When cubic CdTe (under uniaxial strain of -0.5% in the [111] direction) is calculated with HSE06, the calculated smallest direct gap is 1.514 eV. As measured, unstrained CdTe (F-43m) has a band gap of 1.45 eV (bulk).
We ran GLLB-SC on tetragonal SrC2 (space group #139) (biaxial ε_∥ = +2.4%, (110) plane) and found that its calculated smallest direct gap is 4.510 eV.
When ilmenite CdSnO3 (space group #148) is calculated with OFR2, the calculated smallest direct gap is 1.269 eV. Measurements on it find a band gap of 3.07 eV (ilmenite).
When AgIn3Sb2Te2 (space group P-4m2) (+3% biaxial strain in the (001) plane, other dimensions held) is calculated with HISS+SOC, the calculated smallest direct gap is 0.309 eV, the strain energy E_s is 18.13 meV per atom and the ⟨σ_∥⟩ (tension positive) is 2.689 GPa.
When monoclinic CaWO4 (space group #13) (biaxial ε_∥ = +0.8%, (100) plane) is calculated with r2SCAN, the calculated smallest direct gap is 3.970 eV.
We ran r2SCAN on trigonal AlSnTe3 (space group #162) (biaxial ε_∥ = -2%, (0001) plane) and found that its calculated smallest direct gap is 1.020 eV.
When orthorhombic Cd2SnZn2Te5 (space group #44) is calculated with PBEsol+SOC, the calculated smallest direct gap is 1.069 eV.
We ran WC on tetragonal LaVO4 (space group I41/amd) and found that its calculated smallest direct gap is 3.157 eV.
We ran DD-RSH-CAM on Hf2GeTiO8 (space group Cmm2) (on the lattice of Hf2ZrTiO8) and found that its calculated smallest direct gap is 4.759 eV.
We ran HSE06 on rhombohedral AuAlS2 (space group #166) and found that its calculated smallest direct gap is 3.055 eV.
When monoclinic BaSrH3Br (space group #12) is calculated with HSE06, the calculated smallest direct gap is 3.075 eV.
We ran PBEsol+D3(BJ) on rock-salt GaN (space group #225) and found that its calculated smallest direct gap is 3.052 eV. Measurements on GaN (P63mc) find a band gap of 3.34 eV.
We ran LDA on orthorhombic NaSnI3 (space group #36) and found that its calculated smallest direct gap is 1.977 eV.
When wurtzite InP (biaxial ε_∥ = -3%, (10-10) plane) is calculated with PBEsol+D3(BJ), the calculated smallest direct gap is 0.658 eV. Measurements on InP (P63mc) find a band gap of 1.42 eV (nanostructure, 300 K, photoluminescence).
We ran HSE06@PBE on rhombohedral MgGeN2 (space group #166) (under uniaxial strain of -1% in the [11-20] direction) and found that its calculated smallest direct gap is 4.156 eV. Measurements on MgGeN2 (Pna21) find a band gap of 4.28 eV (film, optical transmittance).
When HfTeH2 (space group R-3m) is calculated with TM, the calculated smallest direct gap is 0.555 eV.
When tetragonal CsAcF4 (space group #123) ([001] axis strained by +3%, remaining dimensions unchanged) is calculated with HSEsol, the calculated smallest direct gap is 8.009 eV.
We ran PBEsol+D3(BJ) on rhombohedral Li8SF6 (space group #148) and found that its calculated smallest direct gap is 4.910 eV.
When orthorhombic MgZrTiO5 (space group #36) (at 8 GPa) is calculated with HISS, the calculated smallest direct gap is 6.037 eV.
When rhombohedral Ga7P5As2 (space group #160) (with the lattice vectors of Al7P5As2) is calculated with DD-r2SCANH, the calculated smallest direct gap is 1.984 eV.
We ran PBEsol on RbK4CuO2Te (space group P4/mmm) (on the lattice of RbK4CuO2Se) and found that its calculated smallest direct gap is 1.215 eV.
We ran HSE06 on monoclinic KMgCuS2 (space group #13) (under +1.5% shear between [001] and [010]) and found that its calculated smallest direct gap is 3.704 eV.
When monoclinic Cs4AuCuAs2 (space group #12) (at 8 GPa) is calculated with GLLB-SC, the calculated smallest direct gap is 1.830 eV.
When monoclinic TiGeP2O (space group #9) is calculated with PBEsol (remark: doubtful: this method may have relaxed the cell to another structure than the given one), the calculated smallest direct gap is 0.276 eV.
We ran LDA on rhombohedral ordered Ga0.25Al0.75N (space group #160) (biaxial ε_∥ = +1%, (0001) plane) and found that its calculated smallest direct gap is 3.110 eV. As measured, Ga0.25Al0.75N (alloy, P63mc) has a band gap of 5.2 eV (film, doped, 295 K, photoluminescence).
We ran HSE06 on Ba4Hf3PbO12 (space group P4/mmm) and found that its calculated smallest direct gap is 2.639 eV.
When rhombohedral Al7P5As2 (space group #160) is calculated with HSE06, the calculated smallest direct gap is 2.996 eV.
When tetragonal K5NaO2Po (space group #123) is calculated with HSE06, the calculated smallest direct gap is 1.670 eV.
We ran LDA+U on MgZn3O4 (space group P3m1) (+2.25% uniaxial strain along [0001], other dimensions held) and found that its calculated smallest direct gap is 1.855 eV. When MgZn3O4 (alloy, P63mc) is measured, the band gap is 3.83 eV (film, optical absorption).
We ran evGW0@r2SCAN on monoclinic YNbO4 (space group #13) (with the lattice vectors of InNbO4) and found that its calculated smallest direct gap is 5.667 eV. Experiment gives unstrained YNbO4 (C2/c) a band gap of 4.1 eV.
When monoclinic KSbS2 (space group #15) (under uniaxial strain of +1.5% in the [010] direction) is calculated with B1WC, the calculated smallest direct gap is 2.486 eV. As measured, unstrained KSbS2 (C2/c) has a band gap of 1.67 eV (polycrystal, 300 K, database entry flagged as not calculated).
We ran HSE06 on gamma-Si3N4 (space group #227) and found that its calculated smallest direct gap is 4.811 eV. Experimentally, it has a band gap of 4.8 eV (cubic spinel, powder, soft X-ray absorption and emission spectroscopy).